DFT results

| Formula | Space group | System | Theory | Remark | Result | experiment |
|---|---|---|---|---|---|---|
| Ca4Al2Si2O11 | C2, No. 5 | - | derived from diffusion Monte Carlo on cohesion (with LDA's fixed nodes) and from the RPA on formation and cohesion (on r2SCAN's orbitals) | - | amount by which the random phase approximation underestimates the cohesive energy 0.30 eV atom⁻¹ | - |
| InZr4N3 | P6_3/mmc, No. 194 | - | the RPA on the bulk modulus (on r2SCAN's orbitals) | - | RPA bulk modulus 190 GPa | - |
| IrGa3 | P42/mnm | - | r²SCAN | - | magnetization M 0.00 Bohr magnetons per atom | - |
| AgMgPO4 | Cmcm, No. 63 | - | r²SCAN | - | ΔHf -2.19 eV atom⁻¹ | - |
| AuGa | Pnma | (100) surface | r²SCAN | - | workfunction 4.49 eV | - |
| LiSbTeO6 | R3 | - | diffusion Monte Carlo on cohesion (with LDA's fixed nodes) | - | DMC atomization energy per atom 3.91 eV atom⁻¹ | - |
| RuIr3O8 | Immm | - | r²SCAN | - | crystal density 10.55 g/cm^3; E_compound − E_competing phases -1 meV per atom; cohesion energy 5.22 eV atom⁻¹; N(EF) 0.42 per eV per atom | - |
| Zr2ZnN | Cmcm, No. 63 | - | r²SCAN | - | incompressibility 150 GPa | - |
| ZrNb2C2 | Immm | - | r²SCAN | - | theoretical energy gap 0.00 eV | - |
| Cu2CoO4 | Fd-3m, No. 227 | - | r2SCAN+U | - | mean atomic volume 10.1 A^3/atom | - |
| chalcopyrite-type zinc silicon phosphide(101) slab | - | - | r²SCAN | - | specific surface energy 1.08 J m⁻² | - |
| AgBiP2S6 | P-1, No. 2 | - | HSE | - | theoretical smallest valence-to-conduction band separation at the same k-point 2.14 eV; theoretical SOC-corrected band gap 1.56 eV | band gap 1.7 eV (powder, 295 K, diffuse reflectance) |
| Cs2Mn3S4 | Ibam | - | r2SCAN+DMFT at 600 K, paramagnetic | - | largest instantaneous local magnetic moment along one axis from DMFT 4.74 μB; maximum single-axis long-lived local moment of the paramagnetic phase from DMFT 4.72 μB; paramagnetic bandgap Eg calculated with DMFT 3.01 eV | - |
| HfB2O5 | P21/c | - | r²SCAN | - | crystal density 6.85 g/cm^3; E_compound − E_competing phases -24 meV per atom; cohesion energy 7.16 eV atom⁻¹ | - |
| Cd4ZnS5 | R3m, No. 160 | - | r2SCAN+rVV10 | - | crystal density 4.70 g/cm^3; E_compound − E_competing phases 24 meV per atom; cohesion energy 3.04 eV atom⁻¹ | - |
| ThFeAl | C2/m, No. 12 | - | r²SCAN | the magnetic order is undecided | magnetization M 0.00 Bohr magnetons per atom | - |
| AlSiO3 | P-31m, No. 162 | - | r²SCAN | - | incompressibility 167 GPa | - |
| CaCu3Rh4O12 | Im-3, No. 204 | - | r²SCAN | - | maximum local magnetic moment 0.16 μB; magnetic polarization J 0.06 T; abs((N_↑ − N_↓)/(N_↑ + N_↓)) at EF 98 %; energy by which FM order is favored over the best competing order 5 meV per magnetic atom | - |
| TiCoPt(001) slab | P4/nmm, No. 129 | - | r²SCAN | - | workfunction 4.82 eV | - |
| NiIn5 | Pmma, No. 51 | - | the RPA on formation and cohesion (on r2SCAN's orbitals) | from fcc In | compound formation energy from RPA total energies -0.07 eV atom⁻¹ | - |
| YAs3Te6 | P2_1/m, No. 11 | - | r2SCAN+rVV10 | - | magnetization M 0.00 Bohr magnetons per atom | - |
| ScHf4NbSi4 | Pm, No. 6 | - | r²SCAN | - | mean atomic volume 17.8 A^3/atom | - |
| Ti2CuIn | I4/mmm | - | r²SCAN | - | incompressibility 117 GPa | - |
| Nd2Fe15Co2 | R-3m, No. 166 | u: 7.1, double counting: fixed, bands: r2scan, kelvin: 600 | r2SCAN+DMFT at 600 K with U = 7.1 eV and a fixed double counting, paramagnetic | 4f levels left out; 4f moments left out | paramagnetic DMFT band gap 0.0 eV; maximum single-axis long-lived local moment of the paramagnetic phase from DMFT 1.71 μB; largest instantaneous local magnetic moment along one axis from DMFT 2.34 μB | - |
| CoNi | Fd-3m | (100) surface | r²SCAN | - | workfunction 4.68 eV | - |
| Sr(OH)2·H2O | Pmc2_1, No. 26 | - | the RPA on the volume (on r2SCAN's orbitals) | - | volume in the random-phase approximation 9.37 A^3/atom | - |
| dicobalt silicide | Pnma, No. 62 | - | OFR2 | - | maximum local magnetic moment 0.69 μB; magnetic polarization J 0.36 T; abs((N_↑ − N_↓)/(N_↑ + N_↓)) at EF 9 %; energy by which FM order is favored over the best competing order 5 meV per magnetic atom | - |
| ZnAlPS | R3m, No. 160 | - | r²SCAN | - | ΔHf -0.70 eV atom⁻¹ | - |
| HfZr2C2 | C2/c | - | r²SCAN | - | incompressibility 170 GPa | - |
| MgAl2SiN4 | Pmn2_1, No. 31 | - | r2SCAN+rVV10 | - | incompressibility 201 GPa | - |
| M-LiTa3O8(010) slab | - | - | r²SCAN | - | specific surface energy 1.21 J m⁻² | - |
| TiFe14Al | Cmmm, No. 65 | - | r2SCAN+DMFT at 600 K with a fixed double counting, paramagnetic | - | paramagnetic DMFT band gap 0.0 eV; largest instantaneous local magnetic moment along one axis from DMFT 2.47 μB; maximum single-axis long-lived local moment of the paramagnetic phase from DMFT 2.07 μB | - |